rhombohedral Hf2V3Co (R-3m, no. 166), pressurized to 15 GPa; GGA-PBEsol; cell volume per atom 14 Å^3/atom
hexagonal ZnTe (P6_3mc, no. 186), under uniaxial strain of +2% in the [11-20] direction; r²SCAN; cell volume per atom 29 Å^3/atom [measured: unstrained ZnTe (P63mc): volume 27.59 Å³/atom (diffraction)]
LaYO3 (Pm-3m); GGA-PBEsol; cell volume per atom 16 Å^3/atom
tetragonal MgSn3O4 (P4mm, no. 99); rev-vdW-DF2; cell volume per atom 18 Å^3/atom
tetragonal Sc2Au (I4/mmm, no. 139); r²SCAN; cell volume per atom 22 Å^3/atom
monoclinic IrNi3Ge2Si2 (Pm, no. 6), under uniaxial strain of +2.4% in the [001] direction; PET-OMat-S (machine-learned potential); cell volume per atom 14 Å^3/atom
Sc6Sn2O (P-3m1); BEEF-vdW; cell volume per atom 20 Å^3/atom
rhombohedral V2TiTa2C5 (R3m, no. 160); r²SCAN; cell volume per atom 10 Å^3/atom
orthorhombic ordered In0.75Al0.25P (Cmmm, no. 65); SCAN+rVV10; cell volume per atom 19 Å^3/atom
monoclinic Ti2HfMoC4 (C2/m, no. 12), ε_biax = +1.5% in the (001) plane; CHGNet 0.3.0 (machine-learned potential); cell volume per atom 11 Å^3/atom
hexagonal PtCu15 (P-6m2, no. 187); HSE12s; cell volume per atom 12 Å^3/atom
triclinic Zr4Pt2NiPd (P1, no. 1); GGA-PBEsol; cell volume per atom 18 Å^3/atom
AuAsSe4 (C2/c); SevenNet-l3i5 (machine-learned potential) (remark: doubtful: it relaxed to a cell whose proportions differ from the given one's by over 8%); cell volume per atom 28 Å^3/atom
Rh3Co13 (Cmm2); GGA-PBEsol; cell volume per atom 11 Å^3/atom
tetragonal KNa2VO4 (I-42m, no. 121); GGA-PBEsol; cell volume per atom 15 Å^3/atom
tetragonal CSe2 (P4_2/mnm, no. 136); SCAN+rVV10; cell volume per atom 30 Å^3/atom